cubic FeIrAl₂ [Fm3̄m]; PET-OMat-S (machine-learned potential); volume: 13 Å³ per atom
orthorhombic Ca₃Au [Pnma]; DFT (PBEsol); volume: 32 Å³ per atom [measured: volume 33.03 Å³/atom (diffraction)]
PdCuGe4 [R-3m]; PET-OMat-S (machine-learned potential); volume: 18 Å³ per atom
monoclinic ordered K₂Se₂.₅S₀.₅ [Cm]; PET-MAD-S 1.6 (machine-learned potential); volume: 31 Å³ per atom
monoclinic TaWCN [Cm]; WC; volume: 11 Å³ per atom
hexagonal As₂Si₃O₉ [P6₃/m]; PET-OMAD-S+D3(BJ) (machine-learned potential); volume: 13 Å³ per atom
monoclinic Sb₂AsPO₁₀ [C2]; DFT (PBE); volume: 13 Å³ per atom
hexagonal ordered MnSb₀.₂₅As₀.₇₅ [P6̄m2]; PET-OMat-S (machine-learned potential); volume: 17 Å³ per atom
orthorhombic SnGeSi₆O₁₆ [Immm]; DFT (PBEsol); volume: 9 Å³ per atom
Bi2O2S [I4/mmm]; DFT-LDA; volume: 17 Å³ per atom
zinc-blende ScN [F-43m]; PET-OMat-S (machine-learned potential); volume: 15 Å³ per atom [measured: ScN (Fm-3m): volume 11.39 Å³/atom (diffraction)]
chalcopyrite cadmium germanium diarsenide; DFT (PBEsol); volume: 25 Å³ per atom
monoclinic Bi₄P₄TeS₅ [P2/m]; SevenNet-l3i5 (machine-learned potential) (remark: doubtful: it relaxed to a cell whose proportions differ from the given one's by over 8%); volume: 28 Å³ per atom
hexagonal TaMo₂SnSe₈ [P6̄m2]; DFT-LDA; volume: 21 Å³ per atom
CdSnHg2Te2S2 [P4/mmm]; SevenNet-l3i5 (machine-learned potential); volume: 27 Å³ per atom
CoNiSi4 [P4/mmm]; DFT (r2SCAN); volume: 13 Å³ per atom
monoclinic Ga₂Al₂GeO₈ [C2/m]; DFT (PBEsol); volume: 10 Å³ per atom
tetragonal ordered CdTe₀.₅Se₀.₅ [P4̄m2]; DFT (r2SCAN); volume: 32 Å³ per atom
orthorhombic Pd₃P [Pnma]; SevenNet-0 (machine-learned potential); volume: 15 Å³ per atom [measured: volume 14.35 Å³/atom (diffraction)]
orthorhombic CrMoO₆ [Pmc2₁]; PBE+U; volume: 17 Å³ per atom
triclinic AlGa₅P₂As₄ [P1]; DFT (PBEsol); volume: 22 Å³ per atom
orthorhombic TaNbW₂Si₈ [Cmm2]; PET-OMat-S (machine-learned potential); volume: 14 Å³ per atom
monoclinic W₂NbMoGe₂Si₆ [Pm]; PET-MAD-S 1.6 (machine-learned potential); volume: 14 Å³ per atom
cubic Ga₄P₃N [P4̄3m]; PET-OMat-S (machine-learned potential); volume: 18 Å³ per atom